MgZnS2 [I-42d]
functional: HSE06
ion-clamped dielectric constant: 4.35
optical index n: 2.09
birefringence: 0.013
electronic zero-frequency reflectivity R(0): 0.124
electronic polarisability: 10.6 Å³ per formula unit

EuBi2O4Br [P4/mmm]
functional: HSE06
ion-clamped dielectric constant: 5.23
optical index n: 2.29
birefringence: 0.163
electronic zero-frequency reflectivity R(0): 0.153
electronic polarisability: 19.9 Å³ per formula unit

FeBa2N2 [C2/m, No. 12]
functional: r2SCAN+U and HSE06
ion-clamped dielectric constant: 6.77
ionic dielectric constant: 18.3
optical index n: 2.60
birefringence: 0.449
electronic zero-frequency reflectivity R(0): 0.198
electronic polarisability: 16.9 Å³ per formula unit

CuAu-ordered AlInAs2 [P-4m2, No. 115]
functional: HSE06
ion-clamped dielectric constant: 9.47
optical index n: 3.08
birefringence: 0.005
electronic zero-frequency reflectivity R(0): 0.260
electronic polarisability: 17.8 Å³ per formula unit

SnAgLaTe3 [P2_1/m, No. 11]
functional: r2SCAN and r2SCAN+rVV10
ion-clamped dielectric constant: 12.6
ionic dielectric constant: 16.8
optical index n: 3.55
birefringence: 0.187
electronic zero-frequency reflectivity R(0): 0.314
electronic polarisability: 35.8 Å³ per formula unit

In3Sc2YSe6 [C2/m, No. 12]
functional: r2SCAN and r2SCAN+rVV10
ion-clamped dielectric constant: 10.1
ionic dielectric constant: 27.7
optical index n: 3.17
birefringence: 0.323
electronic zero-frequency reflectivity R(0): 0.271
electronic polarisability: 56.0 Å³ per formula unit

Al2Ba2O5 [Imma, No. 74]
functional: HSE06
ion-clamped dielectric constant: 3.56
optical index n: 1.89
birefringence: 0.003
electronic zero-frequency reflectivity R(0): 0.095
electronic polarisability: 13.5 Å³ per formula unit

CrSBr [Pmmn]
functional: HSE06
ion-clamped dielectric constant: 6.40
optical index n: 2.53
birefringence: 0.697
electronic zero-frequency reflectivity R(0): 0.188
electronic polarisability: 10.2 Å³ per formula unit

YAl3C3 [P63/mmc]
functional: r²SCAN
ion-clamped dielectric constant: 10.1
optical index n: 3.18
birefringence: 0.136
electronic zero-frequency reflectivity R(0): 0.273
electronic polarisability: 15.7 Å³ per formula unit
max. polar LO freq.: 854 1/cm

BaMnB2O6 [R-3, No. 148]
functional: HSE06
ion-clamped dielectric constant: 3.95
optical index n: 1.99
birefringence: 0.283
electronic zero-frequency reflectivity R(0): 0.109
electronic polarisability: 13.9 Å³ per formula unit

cubic zirconia
functional: HSE06
ion-clamped dielectric constant: 4.91
optical index n: 2.22
birefringence: 0.000
electronic zero-frequency reflectivity R(0): 0.143
electronic polarisability: 4.45 Å³ per formula unit
measured: electronic permittivity 4.8 (cubic), refractive index 2.1588 (cubic, at 587.566 nm, 298 K, yttria-stabilised cubic zirconia); ZrO2 (baddeleyite, P21/c): size of the birefringence 0.07 (greatest minus least index)

In2TeS4 [I4/m, No. 87]
functional: r2SCAN and r2SCAN+rVV10
ion-clamped dielectric constant: 7.31
ionic dielectric constant: 9.77
optical index n: 2.70
birefringence: 0.376
electronic zero-frequency reflectivity R(0): 0.212
electronic polarisability: 28.9 Å³ per formula unit

MoGdO4 [I4_1/amd, No. 141]
functional: r2SCAN+U and HSE06
remark: has imaginary modes
ion-clamped dielectric constant: 3.99
optical index n: 2.00
birefringence: 0.176
electronic zero-frequency reflectivity R(0): 0.111
electronic polarisability: 10.6 Å³ per formula unit
max. polar LO freq.: 888 1/cm

Be2Na2Si3O9 [Pnma, No. 62]
functional: r²SCAN
ion-clamped dielectric constant: 2.37
ionic dielectric constant: 4.33
optical index n: 1.54
birefringence: 0.013
electronic zero-frequency reflectivity R(0): 0.045
electronic polarisability: 14.1 Å³ per formula unit

Sc2Zr5O13 [R3]
functional: r²SCAN
ion-clamped dielectric constant: 4.87
ionic dielectric constant: 25.1
optical index n: 2.21
birefringence: 0.009
electronic zero-frequency reflectivity R(0): 0.142
electronic polarisability: 30.9 Å³ per formula unit

Ca2SrBaSb2O [I4mm, No. 107]
functional: HSE06
ion-clamped dielectric constant: 7.39
optical index n: 2.72
birefringence: 0.143
electronic zero-frequency reflectivity R(0): 0.214
electronic polarisability: 32.8 Å³ per formula unit

MnP2O7 [P-1, No. 2]
functional: HSE06
ion-clamped dielectric constant: 3.64
optical index n: 1.91
birefringence: 0.166
electronic zero-frequency reflectivity R(0): 0.098
electronic polarisability: 13.2 Å³ per formula unit

chalcopyrite MgGeSb2
functional: r2SCAN and r2SCAN+rVV10
ion-clamped dielectric constant: 13.0
ionic dielectric constant: 1.40
optical index n: 3.61
birefringence: 0.167
electronic zero-frequency reflectivity R(0): 0.320
electronic polarisability: 23.7 Å³ per formula unit

EuAl2S4 (europium thioaluminate) [Cccm, No. 66]
functional: HSE06
ion-clamped dielectric constant: 4.49
optical index n: 2.12
birefringence: 0.072
electronic zero-frequency reflectivity R(0): 0.129
electronic polarisability: 20.8 Å³ per formula unit

Cs2Pt (cesium platinide) [P6_3/mmc, No. 194]
functional: r²SCAN
ion-clamped dielectric constant: 6.23
ionic dielectric constant: 19.8
optical index n: 2.50
birefringence: 0.119
electronic zero-frequency reflectivity R(0): 0.183
electronic polarisability: 17.3 Å³ per formula unit

ZrCr2O8 [Pmn2_1, No. 31]
functional: r²SCAN
ion-clamped dielectric constant: 3.72
ionic dielectric constant: 10.4
optical index n: 1.93
birefringence: 0.125
electronic zero-frequency reflectivity R(0): 0.100
electronic polarisability: 21.6 Å³ per formula unit

RbMnO4 (rubidium permanganate) [Pnma, No. 62]
functional: r²SCAN
ion-clamped dielectric constant: 2.76
optical index n: 1.66
birefringence: 0.018
electronic zero-frequency reflectivity R(0): 0.062
electronic polarisability: 9.06 Å³ per formula unit
max. polar LO freq.: 1027 1/cm

cubic thorium dioxide
functional: r²SCAN
ion-clamped dielectric constant: 4.51
ionic dielectric constant: 16.1
optical index n: 2.12
birefringence: 0.000
electronic zero-frequency reflectivity R(0): 0.129
electronic polarisability: 5.66 Å³ per formula unit
measured: electronic permittivity 4.7 (295 K, infrared ellipsometry), refractive index 2.105 (single crystal, at 589.3 nm, immersion)

AlCo2O4 [Imma, No. 74]
functional: r2SCAN+U and HSE06
ion-clamped dielectric constant: 4.53
ionic dielectric constant: 4.31
optical index n: 2.13
birefringence: 0.101
electronic zero-frequency reflectivity R(0): 0.130
electronic polarisability: 8.56 Å³ per formula unit